Simulation summary

* 3R-tantalum disulfide: DFT (LDA) volume 18 Å³ per atom; vs expt.: TaS2 (Fmm2): volume = 35.06 Å³/atom (diffraction)
* Co8VNbLu2 in P-4m2, superlattice period 1 + 1: DFT-PBEsol (remark: doubtful) density 10.54 g/cm³
* PbSeS in P2/m, superlattice period 1 + 1: QSGW onset of strong absorption (10 per μm) 1.711 eV, reflectance at 589 nm 27.77 %, refractive index at 589 nm 2.992, extinction coefficient at 589 nm 0.796, refractive index at 193 nm 1.571, extinction coefficient at 193 nm 1.919
* Al2Pt2Co2TiTa in Pmm2, superlattice period 1 + 1: MACE-MPA-0 (machine-learned potential) shear modulus (Hill average) 67.00 GPa, Young's modulus (Hill average) 181.1 GPa, highest zone-centre vibration of the computed cell 340.8 cm⁻¹, Poisson's ratio (Hill average) 0.351, longitudinal speed of sound in a polycrystal 5.016 km/s, transverse speed of sound in a polycrystal 2.403 km/s
* NiFeVHf in P4mm: MS-B86bl (remark: doubtful: it includes the strain energy of another functional's geometry) formation energy -0.2 eV per atom
* Mn2WCrO8 in C2/m, superlattice period 2 + 2: DFT-r2SCAN electron effective mass 1.18 electron masses
* MoAs2 in P63/mmc: DFT (LDA) volume 18 Å³ per atom; vs expt.: MoAs2 (C2): volume = 16.77 Å³/atom (diffraction)
* GaReSi in P4/nmm: PET-OMAD-S (machine-learned potential) formation energy -0.4 eV per atom
* GaAuS2 in I-42d: DFT-r2SCAN electron effective mass 0.08 electron masses
* Ti2Fe3As2 in R3m: DFT-HSE06 theoretical band gap 1.8 eV
* BiInTe2 in R-3m: DFT-HSE06 theoretical band gap 0.0 eV
* MoTi in Pmmm, superlattice period 1 + 1: vdW-DF3-opt1 volume 16 Å³ per atom
* CuDyOSe in P4/nmm: r2SCAN+SOC magnetic moment 1.2 μB per atom
* CuAlPd2 in P4/mmm, superlattice period 1 + 1: SG4 formation energy -0.6 eV per atom
* Bi4InAlSr2 in Pmma, superlattice period 2 + 2: DFT-HSE06 theoretical band gap 0.0 eV
* FeVMnSi in F-43m, superlattice period 1 + 1: SevenNet-0 (machine-learned potential) (remark: not the ground state) bulk modulus 163 GPa
* PtRuV2 in Pmmm, superlattice period 3 + 3: SevenNet-l3i5 (machine-learned potential) volume 14 Å³ per atom
* Cr4BC in P4/mbm, superlattice period 2 + 2: DFT-PBEsol formation energy -0.2 eV per atom
* VGd2AsO8 in I-4m2, superlattice period 1 + 1: DFT-HSE06 (remark: doubtful: it includes the strain energy of another functional's geometry) formation energy -2.8 eV per atom
* PdLaGe2Si in I4mm: DFT-HSE06 (remark: doubtful: it includes the strain energy of another functional's geometry) formation energy -0.8 eV per atom
* RuCo in Pmma: MS-PBEl magnetic moment 0.5 μB per atom
* Sc4AuCuAgCd in R-3m, 2 + 2 superlattice: SevenNet-0 (machine-learned potential) shear modulus (Hill average) 10.94 GPa, Young's modulus (Hill average) 31.41 GPa, elastic constant C11 100.1 GPa, elastic constant C12 77.44 GPa, elastic constant C13 65.30 GPa, elastic constant C33 108.6 GPa
* RbCsBr2Cl4 in R-3m, superlattice period 2 + 2: DFT-r2SCAN theoretical band gap 2.7 eV
* PtMnSe4 in C2/m: r2SCAN+rVV10 magnetic moment 0.5 μB per atom